{"compound": "Nb2Pt", "space_group": "I4/mcm", "system": "(101) surface, 8.0 Å film", "measured": "bulk Nb2Pt (P42/mnm): band gap = 0 eV (a metal, no gap)", "method": "DFT-HSE06", "computed band gap [eV]": 0.00}
{"compound": "Sr5Cu3", "space_group": "Fmmm", "method": "DFT-r2SCAN", "lattice constant a [Å]": 11.52, "lattice constant b [Å]": 11.52, "lattice constant c [Å]": 15.93}
{"compound": "Mg4HfAg5(101) surface", "space_group": "P4/mmm, tetragonal", "system": "t_film = 12.5 Å", "method": "DFT-r2SCAN", "mean distance to the nearest neighbour [Å]": 2.828, "distance between the film's outermost nuclei [Å]": 12.28, "shortest distance between two atoms [Å]": 2.776}
{"compound": "CaMg2Pd9", "space_group": "P4/mmm, tetragonal", "system": "Au_Pd (site 3 of 4), 1 in every 18 substituted", "method": "DFT-PBEsol", "density of states within about 0.4 eV of the Fermi level [states/eV per atom]": 0.800}
{"compound": "Zn2In2GaGe", "space_group": "P1, triclinic", "method": "DFT-r2SCAN", "remark": "doubtful: the reference from which the result counts may be unsound", "energy of mixing from ZnInGa and ZnInGe in the C2/m structure [meV/atom]": -2.636}
{"compound": "La6InSn2", "space_group": "P-62m, hexagonal", "method": "DFT-PBEsol", "computed band gap [eV]": 0.00}
{"compound": "CaRhGe3", "space_group": "I4mm, tetragonal", "method": "DFT-r2SCAN", "lattice constant a [Å]": 4.384, "lattice constant c [Å]": 10.05}
{"compound": "SnGe7SeTe7", "space_group": "P1", "method": "DFT-PBEsol", "lattice constant a [Å]": 4.166, "lattice constant b [Å]": 7.403, "lattice constant c [Å]": 14.45}
{"compound": "Ga2AlN3", "space_group": "Cc, monoclinic", "system": "Cd_Al, 1 in every 6 substituted", "measured": "Ga2AlN3 (alloy, P63mc): band gap = 4.09 eV (film, photoluminescence peak)", "method": "DFT-r2SCAN", "computed widest gap near the Fermi level [eV]": 2.334, "computed gap between filled and empty levels [eV]": 0.000}
{"compound": "InGa3N2As2", "space_group": "R3m", "method": "DFT-PBEsol", "formation energy [eV per atom]": 0.03}
{"compound": "ZrIn6", "space_group": "Fm-3m, cubic", "system": "neutral He_i, simulation box of 28 atoms", "method": "TASK", "density of states within about 0.4 eV of the Fermi level [states/eV per atom]": 0.467}
{"compound": "CdSiSb2", "space_group": "I-42d", "method": "TASK", "computed band gap [eV]": 1.02}
{"compound": "orthorhombic AgGaSe2", "measured": "AgGaSe2 (I-42d): formation enthalpy = -239.4 kJ/mol, or -0.6203 eV/atom (298 K, EMF)", "method": "DFT-HSE06", "formation energy [eV per atom]": -0.58}
{"compound": "BaAgSbSe3", "space_group": "P21/m, monoclinic", "system": "Pb_Sb, 1 in every 4 substituted", "method": "DFT-PBEsol", "computed widest gap near the Fermi level [eV]": 0.959, "computed gap between filled and empty levels [eV]": 0.000}
{"compound": "Ag4Zn5Al(110) surface", "space_group": "P4/mmm, tetragonal", "system": "t_film = 5.9 Å", "method": "DFT (LDA)", "remark": "doubtful", "density of states within about 0.2 eV of the Fermi level [states/eV per atom]": 0.351}
{"compound": "HfZr2Ru9C3", "space_group": "P-3m1, trigonal", "method": "SevenNet-l3i5 (machine-learned potential)", "formation energy [eV per atom]": -0.36}
{"compound": "AuCuSn2", "space_group": "P3m1, trigonal", "system": "Cd_Sn (site 1 of 8), 1 in every 24 substituted", "method": "MACE-MPA-0 (machine-learned potential)", "substitution energy [eV]": 0.13}
{"compound": "Au2Cu2Sn", "space_group": "P4/mbm, tetragonal", "system": "Sb_Sn, 1 in every 6 substituted", "method": "DFT-r2SCAN", "substitution energy [eV]": 0.33}
{"compound": "MgHg2Zn3Te6", "space_group": "P3m1, trigonal", "system": "In_Hg (site 2 of 2), 1 in every 8 substituted", "method": "DFT-HSE06", "computed widest gap near the Fermi level [eV]": 0.933, "computed gap between filled and empty levels [eV]": 0.000}
{"compound": "K5PdO2I", "space_group": "P4/mmm, tetragonal", "system": "neutral V_I, 36-atom supercell, referenced to the pure elements", "method": "SevenNet-l3i5 (machine-learned potential)", "formation energy [eV]": 3.54}
{"compound": "CaGa2As2O7", "space_group": "R32, rhombohedral", "system": "N_O (2-fold site), 1 in every 21 substituted", "method": "DFT-PBEsol", "net spin moment of the cell [μB]": 1, "largest spin moment on one atom [μB]": 0.625}
{"compound": "CsLi2BaBr5", "space_group": "P4/mmm, tetragonal", "system": "Rb_Ba, 1 in every 4 substituted", "method": "DFT-r2SCAN", "substitution energy [eV]": 4.46}
{"compound": "GaVCGe", "system": "sheet", "method": "DFT-PBEsol", "remark": "doubtful", "work function [eV]": 4.15}
{"compound": "TaNb6", "space_group": "I4/mmm, tetragonal", "method": "HISS", "density of states within about 0.2 eV of the Fermi level [states/eV per atom]": 1.205}